Simulation summary

* Cd2HgS2Se (P3m1), 1.5 GPa: WC (remark: doubtful: the gap is so narrow that the bands may be crossed or inverted) theoretical smallest direct gap 0.082 eV
* CdSnO2 (cadmium tin oxide) (P4/nmm): HSE06@PBE theoretical smallest direct gap 1.827 eV
* ordered Cd0.5Zn0.5Se (P-4m2): HSE06@PBE theoretical smallest direct gap 1.560 eV [measured: Cd0.5Zn0.5Se (alloy, F-43m): band gap = 2.1 eV (experimental value quoted from Adachi's 2009 compilation)]
* alpha-germanium telluride: HSE theoretical smallest direct gap 0.741 eV
* α-germanium monosulfide: GW (G0W0@PBEsol) theoretical smallest direct gap 1.525 eV [measured: smallest direct gap = 1.7 eV (single crystal, 20 K, photoreflectance)]
* MgTe (magnesium telluride) (P6_3/mmc), 8 GPa: HSE06@PBE theoretical smallest direct gap 1.368 eV [measured: MgTe (F-43m) at ambient pressure: band gap = 3.67 eV (2 K)]
* layered hexagonal aluminum nitride, P63/mmc symmetry prior to optimization: GGA-PBEsol theoretical smallest direct gap 3.610 eV [measured: AlN (F-43m): smallest direct gap = 5.93 eV (film, spectroscopic ellipsometry)]
* ordered In0.5Ga0.5S (P3m1): HSE06@PBE theoretical smallest direct gap 1.815 eV
* wurtzite InP (P63mc): GGA-PBE theoretical smallest direct gap 0.522 eV [measured: InP (P63mc): band gap = 1.42 eV (nanostructure, 300 K, photoluminescence)]
* Ti2Pt2GeSi (R3m), +1% biaxial strain in the (11-20) plane: PW91 theoretical smallest direct gap 1.141 eV
* SrSc2TiO6 (R32): PBE+U theoretical smallest direct gap 2.393 eV
* As2O8SiW (Pm): PBE0@PBE theoretical smallest direct gap 4.477 eV
* fluorite CdF2 (Fm-3m): HSE06+SOC theoretical smallest direct gap 5.568 eV [measured: smallest direct gap = 8.4 eV]
* PbZnO2 (P4/nmm): rev-vdW-DF2 theoretical smallest direct gap 1.029 eV
* BiLi6Sb (R-3m), -0.5% isotropic strain within the (0001) plane: SCAN theoretical smallest direct gap 1.495 eV
* Li8PbO6 (octalithium plumbate) (R-3): WC theoretical smallest direct gap 2.676 eV